Simulation summary

crystal & symmetry & system & method & remark & result & measured \\
\hline
B2NP & Pmn21 & - & PBEsol & doubtful: the gap is so narrow that the bands may be inverted & reciprocal of the direction-averaged inverse hole effective mass 0.370 m0 & - \\
monoclinic Pd5Se(010) slab & C2/m, no. 12 & film 8.7 angstroms in thickness & LDA & - & D(E) averaged from about 0.2 eV below to about 0.2 eV above EF 0.967 states/eV per atom & - \\
Au6Ag2Zn3 & C2/m & (001) surface, 10.3 Å film & optB88-vdW & - & workfunction 4.91 eV & - \\
Ti2TaWCo8Ni4 & Fmm2 & - & PBEsol & - & D(E) averaged from about 0.4 eV below to about 0.4 eV above EF 0.897 states/eV per atom; spin polarization ratio near the Fermi energy -24.87 %; largest local spin magnetic moment μ_spin 0.598 Bohr magnetons; formation energy referenced to the Pmm2 phases of TiTaCo4Ni2 and TiWCo4Ni2 -0.426 meV atom⁻¹ & - \\
monoclinic HfZrTaSe6 & Cm, no. 8 & - & r2SCAN+D3(BJ) & - & V/N 24.1 Å^3/atom & - \\
hexagonal Ti4GeC2Bi(11-20) slab & P-6m2, no. 187 & film 7.9 angstroms in thickness & HSE06 & doubtful & D(E) averaged from about 0.2 eV below to about 0.2 eV above EF 0.375 states/eV per atom & - \\
NaLi2AgI4 & Aem2 & - & HISS & - & calculated energy band gap 4.44 eV & - \\
Nb2Ru & - & (001) surface slab, t ≈ 10 Å, outermost Nb atoms replaced with Ta & PBEsol & - & average nearest-neighbor distance ⟨dNN⟩ 2.669 Å; z_max − z_min of the atomic positions 7.640 Å; distance from a substituted site to the nearest host atom in the film 2.627 Å & - \\
Rh2Al2Ge & C2/m & - & OFR2 & - & D(E) averaged from about 0.4 eV below to about 0.4 eV above EF 0.425 states/eV per atom & - \\
tetragonal AgCuZn2(100) slab & I-4m2, no. 119 & film 5.6 angstroms in thickness & r2SCAN+SOC & - & workfunction 4.37 eV & - \\
hexagonal YZrCu2Ga2 & P-6m2, no. 187 & - & PET-OMat-S (machine-learned potential) & - & V/N 18.1 Å^3/atom & - \\
cubic ZnO & Pm-3n, no. 223 & N-on-O substitution (N_O), substituted fraction x = 1/12 & HSE06 & - & calculated E_gap (HOMO-LUMO) 1.526 eV; total spin magnetic moment of the cell 1 Bohr magnetons; largest local spin magnetic moment μ_spin 0.417 Bohr magnetons & - \\
Sn2GeSi & P-3m1 & neutral Ge-on-Sn antisite (next to 1 Ge and 3 Sn), 32-atom cell & r²SCAN & - & average outward movement of the atoms coordinating the defect site -0.125 Å; largest displacement of a host atom 0.155 Å & - \\
PdPt3Ge2 & Pmc21 & - & optB88-vdW & - & D(E) averaged from about 0.4 eV below to about 0.4 eV above EF 0.242 states/eV per atom & - \\
cubic Ti4C3N & Pm-3m, no. 221 & S-on-N substitution (S_N), substituted fraction x = 1/4 & r²SCAN & doubtful & substitutional energy 2.25 eV & - \\
trigonal Pb2SnSeTe2 & P3m1, no. 156 & - & PET-MAD-S 1.6 (machine-learned potential) & - & bulk modulus B 42 GPa & - \\
orthorhombic SnGeSSe(100) slab & Pmmn, no. 59 & film 6.0 angstroms in thickness & HISS & - & calculated energy band gap 0.00 eV & - \\
monoclinic In7GaSe5S3 & Pm, no. 6 & freestanding sheet, 2-layer stack & BEEF-vdW & doubtful & EA 4.68 eV & - \\
La3CuSiSe7 & P63 & As substituting for Se (site 2 of 3), 1 in 14 & mBEEF & doubtful: it includes the strain energy of another functional's geometry & substitutional energy 2.36 eV & - \\
monoclinic Sc8FeCu2 & C2/m, no. 12 & - & r²SCAN & - & a-axis length 15.69 Å; lattice parameter b 4.753 Å; c-axis lattice parameter 6.200 Å; ρ 4.128 g/cm3; average nearest-neighbor distance ⟨dNN⟩ 2.592 Å; cell angle beta (conventional cell) 109.2 deg & - \\
cubic SrCu7O12 & Im-3, no. 204 & - & PBEsol+DMFT & - & largest long-lived d-shell local moment in the paramagnetic state 0.131 Bohr magnetons; maximum instantaneous local moment of a d shell 0.981 Bohr magnetons & - \\
monoclinic InGa5PAs5 & P2, no. 3 & Te-on-As substitution (Te_As) (site 3 of 3), substituted fraction x = 1/10 & r²SCAN & doubtful & substitutional energy 1.07 eV & - \\
Li4Sr3Si2N6 & C2/m & neutral Li interstitial, 45-atom cell, from the pure elements & r²SCAN & - & defect formation enthalpy ΔHf 2.27 eV & - \\
rhombohedral NaF3 & R-3m, no. 166 & - & r²SCAN & doubtful & reciprocal of the direction-averaged inverse hole effective mass 4.855 m0 & - \\
TiCo2Ni & P4/mmm & neutral Ni vacancy, 32-atom cell & r²SCAN & doubtful & average outward movement of the atoms coordinating the defect site -0.020 Å; largest displacement of a host atom 0.048 Å & - \\
tetragonal TiPd2 & I4/mmm, no. 139 & vanadium-on-Pd substitution, substituted fraction x = 1/18 & PBEsol & - & substitutional energy 1.38 eV & - \\
orthorhombic ordered In0.125Ga0.875Sb & Pmm2, no. 25 & neutral vacancy on the Sb sublattice (V_Sb) (site 6 of 6), supercell of 32 atoms & HSE06 & - & calculated E_gap (HOMO-LUMO) 0.000 eV & - \\
CaAuBi2 & P4/nmm & (101) surface, 12.6 Å film & LDA & doubtful: it includes the strain energy of another functional's geometry & surface formation energy 0.68 J m⁻² & - \\
arsenopyrite-type FeAsSe(110) slab & - & film 11.8 angstroms in thickness & r²SCAN & doubtful & calculated energy band gap 0.00 eV & bulk FeAsSe (P21/c): band gap 0.6 eV (Arrhenius slope of resistivity) \\
Sr3In2Sn2 & Immm & (010) surface, 9.8 Å film & HSE06 & doubtful: it includes the strain energy of another functional's geometry & surface formation energy 0.73 J m⁻² & - \\
BaIr2In5 & Immm & (100) surface, 10.9 Å film & CHGNet 0.3.0 (machine-learned potential) & - & surface formation energy 0.45 J m⁻² & - \\
MgSc2MoO6 & R3 & neutral Sc interstitial, 40-atom cell, from the pure elements & WC & doubtful: it includes the strain energy of another functional's geometry & defect formation enthalpy ΔHf -1.37 eV & - \\